When InTe (Pnnm) is calculated with GGA-PBE, the bulk elastic modulus is 18 GPa. In the lab, InTe (I4/mcm) shows a bulk modulus of 28.7 GPa (high-pressure diffraction).
We ran GFN1-xTB (tight binding) on TiMoS2Se2 (P3m1) (remark: doubtful: it relaxed to a cell whose proportions differ from the given one's by over 8%) and found that its mean atomic volume is 19 Å^3/atom.
We ran PET-OMat-S (machine-learned potential) on B2 TiAu (remark: without LO-TO splitting) and found that its highest optical phonon frequency at Γ is 136 cm-1.
We ran GGA-PBEsol on Y2Al3B3N8 (Pm) and found that its mean atomic volume is 10 Å^3/atom.
We ran GGA-PBE on TaZrCN (P3m1) (+1.2% [1-100] uniaxial strain) and found that its electronic density of states near the Fermi level (within about 0.2 eV) is 0.738 states/eV per atom, its mean magnitude of the group velocity on the Fermi surface is 2.905 10⁵ m/s, its total energy per atom referenced to zero strain is 2.082 meV per atom and its longitudinal stress in uniaxial tension (+) or compression (−) is 4.745 GPa.
When As2GaN3 (P3m1) is calculated with MACE-MPA-0 (machine-learned potential), the lowest zone-center optical phonon frequency (negative if imaginary) is -31.77 cm-1.
We ran GGA-PBE on Ag2CdGeSe4 (I-42m) and found that its lowest zone-center optical phonon frequency (negative if imaginary) is 29.45 cm-1.
When PtNi3Si4 (R3) (-4.5% biaxial strain in the (0001) plane) is calculated with GGA-PBEsol (remark: doubtful), the longest Pt–X distance (X = first-shell neighbor) is 2.858 Å.
We ran PET-MAD-S 1.6 (machine-learned potential) on YCdSn2 (Amm2) and found that its formation enthalpy is -0.3 eV per atom.
We ran r²SCAN on B2 ZnCu and found that its crystal density is 8.571 g cm⁻³, its average distance from each atom to its closest neighbor is 2.532 Å, its unit-cell edge length a is 2.923 Å and its average distance from the Zn site to its 8 nearest neighbors is 2.532 Å. Measurements on it find a density of 8.32 g/cm³ (zhanghengite, calculated from X-ray cell) and a = 2.95 Å (β' (β-brass), CsCl type, 298 K).
When TaNb3P4 (C2) is calculated with PET-OMAD-S (machine-learned potential), the modulus of rigidity (Hill average) is 97.27 GPa and the VRH-averaged elastic modulus E is 247.9 GPa.
When beta-CuBr (P63mc) is calculated with AM05, the mean atomic volume is 23 Å^3/atom. Measurements on it find a volume of 23.77 Å³/atom (diffraction).
We ran AM05 on CoNiCu (C2) (ε_biax = -3% in the (010) plane) and found that its electronic density of states near the Fermi level (within about 0.2 eV) is 1.165 states/eV per atom, its spin polarization near the Fermi level is -72.05 %, its largest on-site spin moment is 1.532 μ_B, its total energy per atom referenced to zero strain is 26.64 meV per atom and its average in-plane normal stress (+ tensile, − compressive) is -13.83 GPa.
When ordered PbS0.25Se0.5Te0.25 (C2/m) (uniaxial ε_[010] = +2%, ε_⊥ = 0) is calculated with HSE, the calculated lowest direct band-gap energy E_dir is 0.870 eV.
We ran PET-OMat-S (machine-learned potential) on MnAl3 (Pm-3m) and found that its longitudinal wave velocity of the polycrystalline aggregate is 6.913 km s⁻¹, its transverse acoustic velocity v_T in polycrystalline form is 3.940 km s⁻¹ and its θ_D from elastic constants is 535.0 K.
When ordered LiIn0.5Ga0.5O2 (C2/m) is calculated with GGA-PBEsol, the m_e* is 0.35 mₑ.
We ran GGA-PBE on Pb4S3Se (R-3m) and found that its lowest zone-center optical phonon frequency (negative if imaginary) is 30.70 cm-1.
When a sheet of WSeTe is calculated with GGA-PBE, the m_e* is 0.37 mₑ.
When SnPtS4 (C2/m) (ε_biax = +2% in the (100) plane) is calculated with GW (G₀W₀@PBE), the calculated lowest direct band-gap energy E_dir is 1.748 eV.
We ran GLLB-SC on ordered Ti0.5Zr0.5S2 (P3m1) (+0.75% [11-20] uniaxial strain) (remark: doubtful) and found that its m_e* is 0.98 mₑ.
When rutile NbO2 is calculated with GGA-PBEsol, the formation enthalpy is -2.6 eV per atom. Experimentally, it has a formation enthalpy of -797 kJ/mol (rutile type).
When δ′-Ti2N (ε_biax = +1.5% in the (001) plane) is calculated with GFN1-xTB (tight binding), the total energy per atom referenced to zero strain is 3.331 meV per atom and the average in-plane normal stress (+ tensile, − compressive) is 2.798 GPa.
We ran GGA-PBE on Ta2WMoS8 (Pmm2) (remark: doubtful: it includes the strain energy of another functional's geometry) and found that its formation enthalpy is -0.9 eV per atom.
We ran GGA-PBEsol on Ca2TiSiO6 (P4/mmm) (+1% [110] uniaxial strain) and found that its average Poisson strain is -0.220 %.